First-principles data

[HSE] BaAu2SnS4 in C2221: calculated smallest valence-to-conduction band separation at the same k-point = 1.82 eV, calculated band gap including spin-orbit coupling = 1.39 eV
[HSE] Sn₂WO₅ in P2₁/c, #14: calculated smallest valence-to-conduction band separation at the same k-point = 2.90 eV
[HSE06+D3] Na₂In₂GeS₆ in Cc, #9: calculated smallest valence-to-conduction band separation at the same k-point = 3.38 eV, density = 3.41 g/cc, decomposition energy (negative if stable) = 18 meV per atom; vs experiment: band gap = 3.17 eV (powder, 298 K, UV-vis diffuse reflectance), density = 3.256 g/cm³ (monoclinic, from X-ray cell)
[HSE] CuAl5S8 in F-43m: calculated smallest valence-to-conduction band separation at the same k-point = 2.50 eV
[HSE] ScIn3S6 in I41/amd: calculated smallest valence-to-conduction band separation at the same k-point = 1.88 eV, density = 4.08 g/cc, decomposition energy (negative if stable) = 20 meV per atom
[HSE] LiGaSi in F-43m: calculated smallest valence-to-conduction band separation at the same k-point = 2.14 eV
[HSE] RaIn₂P₂ in P6₃/mmc, #194: calculated smallest valence-to-conduction band separation at the same k-point = 0.52 eV
[HSE] GeSi₂O₆ in C2, #5: calculated smallest valence-to-conduction band separation at the same k-point = 6.98 eV, calculated band gap including spin-orbit coupling = 6.81 eV
[HSE] GaGeSe in R-3m: calculated smallest valence-to-conduction band separation at the same k-point = 1.03 eV
[HSE06+D3] YInSe₃ in Cmc2₁, #36: calculated smallest valence-to-conduction band separation at the same k-point = 2.23 eV, density = 5.24 g/cc, decomposition energy (negative if stable) = 58 meV per atom
[HSE] In₃AsSe₆ in P-1, #2: calculated smallest valence-to-conduction band separation at the same k-point = 1.95 eV
[HSE] Cu2ZnSiSe2S2 in C2: calculated smallest valence-to-conduction band separation at the same k-point = 2.42 eV, calculated band gap including spin-orbit coupling = 2.39 eV